Te5Se3O16 (#6) by SCAN+rVV10 → formation energy -1.03 eV/atom
Rb2K3AuO2Te (#25) by SCAN+rVV10 (remark: doubtful) → electron effective mass 0.96 m_e
LaScZn2 (#123) by DFT (r2SCAN) (remark: without LO-TO splitting) → highest zone-center phonon 195 cm-1
ZrTaB4 (#191), periodic 2/2 multilayer by DFT-PBEsol → resistivity from phonons at 300 K (in the basal plane) 7.489 μΩ cm, resistivity from phonons at 300 K (along c) 16.20 μΩ cm, electron-phonon coupling constant λ 0.321, electrons' mean free path at 300 K 14.77 nm
Pd3Si2 (#166), ε_biax = -1.2% in the (0001) plane by TM → volume 13.8 Å³/atom
HgBe3S3Se (#160) by hybrid DFT (HSE06) → calculated band gap 2.26 eV
YGaAl2N4 (#25) by optPBE-vdW → volume 12.7 Å³/atom
MgPdCuGa (F-43m) by DFT-PBEsol → bulk modulus 120 GPa
PtIr2Cu3 (#187) by rSCAN (remark: doubtful: it includes the strain energy of another functional's geometry) → formation energy 0.03 eV/atom
CaTiZnGa (#216) by DFT-PBEsol → bulk modulus 69 GPa
LiY2O3H (#71) by MACE-MPA-0 (machine-learned potential) (remark: without LO-TO splitting) → highest zone-center phonon 1571 cm-1
In5GaAsP3Sb2 (#1) by DFT-PBEsol → longitudinal speed of sound in a polycrystal 4.179 km/s, transverse speed of sound in a polycrystal 2.246 km/s, elastic Debye temperature 246.8 K
MgRhPtAl (#216) by PET-OMat-S (machine-learned potential) → formation energy -0.90 eV/atom
AgCuGa2O4 (P-6m2), at 3 GPa by PBEsol+U (remark: without LO-TO splitting) → highest zone-center phonon 734 cm-1
W4GeSi7 (P4mm) by MACE-MPA-0 (machine-learned potential) → elastic constant C44 175.9 GPa, Poisson's ratio (Hill average) 0.233, longitudinal speed of sound in a polycrystal 7.362 km/s, transverse speed of sound in a polycrystal 4.346 km/s, elastic Debye temperature 599.0 K
Ba6SiGeO2 (#44), at 2 gigapascals by DFT-PBEsol (remark: without LO-TO splitting) → highest zone-center phonon 331 cm-1
MgRh2B2 (#139) by PBEsol+DMFT → largest lasting moment of a d shell in the paramagnet 0.000 μB, largest instantaneous moment of a d shell 1.186 μB, mass enhancement of the quasiparticles 1.039
Be2Cd3SSe4 (Imm2) by WC → calculated band gap 1.18 eV
SrAlPt2Sn (I-4m2) by DFT-PBEsol (remark: without LO-TO splitting) → highest zone-center phonon 249 cm-1
Mg2NiGa3 (Pmm2) by r²SCAN+rVV10 → formation energy -0.18 eV/atom
MoAs2 (C2/m), +1.6% biaxial strain in the (001) plane by PET-MAD-S 1.6 (machine-learned potential) → energy relative to the unstrained cell 6.718 meV/atom, mean in-plane stress, positive in tension 3.747 GPa
NbSi4C5 (#119) by PET-OMAD-S (machine-learned potential) (remark: without LO-TO splitting) → highest zone-center phonon 850 cm-1
NaRbBi2Se4 (C2) by r²SCAN+D3(BJ)-ATM → electron effective mass 0.40 m_e
Mg2TiSn (P4/mmm) by MACE-MPA-0 (machine-learned potential) (remark: without LO-TO splitting) → highest zone-center phonon 257 cm-1
YSc2AlN4 (R-3m), at 3 GPa by DFT (r2SCAN) → calculated smallest direct gap 1.655 eV
MgHg3RhNi (C2/m), at 12 GPa by DFT (r2SCAN) → density of states within about 0.2 eV of the Fermi level 0.388 states/eV per atom
KScO2 (P4/nmm) by HSE06+BSE → binding energy of the lowest direct exciton 1.213 eV, energy of the lowest bright exciton 3.933 eV, refractive index at 589 nm with excitons 1.880
K2Y2SeS3 (#8) by DFT (r2SCAN) → density 3.306 g/cm³, mean distance to the nearest neighbour 2.899 Å, lattice constant a 16.80 Å, lattice constant b 4.047 Å, lattice constant c 7.008 Å, β of the conventional cell 114.6 °
SiGe4C (#119), at 3 gigapascals by SCAN → volume 18.0 Å³/atom
Al4P2AsSb (#38), ε_biax = -1.5% in the (001) plane by DFT (r2SCAN) → energy relative to the unstrained cell 4.029 meV/atom, mean in-plane stress, positive in tension -1.886 GPa
L12 NbZn3 by DFT-PBEsol → volume 14.6 Å³/atom [measured: volume = 15.22 Å³/atom (diffraction)]
VW2B2 (#127) by DFT-PBEsol → elastic constant C33 596.8 GPa, elastic constant C44 249.7 GPa, Poisson's ratio (Hill average) 0.228, longitudinal speed of sound in a polycrystal 6.797 km/s, transverse speed of sound in a polycrystal 4.035 km/s, elastic Debye temperature 603.8 K